DFT results

formula	symmetry	case	theory	remark	result	expt.
Ba₄SbTe₂I	I4/mmm	-	GW (G₀W₀@r2SCAN)	-	calculated VBM–CBM gap 1.59 eV	-
ScGe₂GaTe₅	P3m1	-	DFT-LDA	-	density of states within about 0.2 eV of the Fermi energy 0.374 states/eV per atom	-
CdGeO₃	R3̄c	-	GGA-PBEsol	-	hole eff. mass (directional harmonic avg.) 1.920 m_e	-
Zr₆FeAl₂	P6̄2m	-	GGA-PBEsol	-	density of states within about 0.2 eV of the Fermi energy 1.089 states/eV per atom	-
CS₁₄	R3̄m	at 4.5 GPa	r2SCAN+D3(BJ)	-	cell volume per atom 20.8 Å^3/atom	CS14 (R-3m) at ambient pressure: volume 25.30 Å³/atom (diffraction)
HfZr3Si2C6	P3m1	-	PET-MAD-S 1.6 (machine-learned potential)	-	formation enthalpy -0.19 eV/atom	-
YbRuIn₂	Cmcm	-	MACE-MPA-0 (machine-learned potential)	without LO-TO splitting	highest Γ-point phonon frequency 182 1/cm	-
Al₄BPAs₄	Imm2	-	r²SCAN	-	crystallographic density Dx 3.647 g/cm3; average nearest-neighbour interatomic distance 2.348 Å; length of lattice vector a 3.825 Å; lattice constant b 3.840 Å; cell length c 27.86 Å; mean bond length between the Al site and its 4 nearest neighbours 2.414 Å	-
ordered Mg₀.₇₅Cd₀.₂₅TiN₂	P1	-	PET-MAD-S 1.6 (machine-learned potential)	-	cell volume per atom 12.8 Å^3/atom	-
Pb5STe2Se2	Imm2	+1% uniaxial strain along [010]	GGA-PBEsol	-	strain-induced change in total energy 1.094 meV atom⁻¹; uniaxial normal stress (compression negative) 1.184 GPa	-
Ti2FePtNi4Pd4	P1	on the lattice of Mn2FePtNi4Pd4	r²SCAN	-	density of states within about 0.4 eV of the Fermi energy 0.472 states/eV per atom; spin polarization near the Fermi level -45.34 %; largest atomic spin magnetic moment 3.442 μB	-
VBiO₃	Pm3̄m	on the lattice of AlBiO3	PBEsol+DMFT	-	long-time d-shell moment in the paramagnet (maximum over sites) 1.405 μB; largest instantaneous d-shell moment m_inst 1.975 μB; mass enhancement factor 3.298	-
RbCrSe₂	R3̄m	-	WC	-	conduction-band effective mass 0.36 m_e	-
ScPt₂Ga	P4/mmm	-	MACE-MPA-0 (machine-learned potential)	-	G_Hill 44.31 GPa; Young's modulus E in the Hill approximation 120.2 GPa; C11 168.0 GPa; C12 123.8 GPa; C13 100.6 GPa; C33 283.9 GPa	-
RbCdInI₄Br₂	C2	-1.5% biaxial strain in the (001) plane	PET-MAD-S 1.6 (machine-learned potential)	-	cell volume per atom 41.9 Å^3/atom	-
Ta₂Ru₅Co	P4/mmm	-3% biaxial strain in the (100) plane	BEEF-vdW	-	density of states within about 0.2 eV of the Fermi energy 1.113 states/eV per atom	-
Heusler FeCo₂Ge	-	-	DFT-LDA	-	calculated VBM–CBM gap 0.00 eV	-
Rb₂O	Fm3̄m	on the lattice of K2O	r²SCAN	-	K0 60 GPa	-
PtGeTe	Pca2₁	-	GGA-PBEsol	-	G_Hill 68.96 GPa; Young's modulus E in the Hill approximation 174.8 GPa; isotropic Poisson ratio (VRH) 0.268; speed of sound (longitudinal, polycrystalline) 4.504 km/s; S-wave velocity of the polycrystalline material 2.537 km/s; elastic Debye temperature θD 307.4 K	-
Cr₂Ru₃Sn	P4/mmm	on the lattice of Cr2Ru3Al	r²SCAN	-	density of states within about 0.2 eV of the Fermi energy 0.916 states/eV per atom; spin polarization near the Fermi level 90.83 %; largest atomic spin magnetic moment 2.098 μB	-
Na2Ge4O9	Pca21	-	HISS	-	calculated minimum direct band gap 5.740 eV; hole eff. mass (directional harmonic avg.) 2.099 m_e	-
Mg₂PtO₄	Cmmm	-	r²SCAN	doubtful	conduction-band effective mass 0.74 m_e	-
ZrInAl₂	P4/mmm	-	DFT-LDA	-	formation enthalpy -0.37 eV/atom	-
SnGe₁₂Si	R3m	at 2 GPa	GFN1-xTB (tight binding)	-	calculated VBM–CBM gap 0.00 eV	-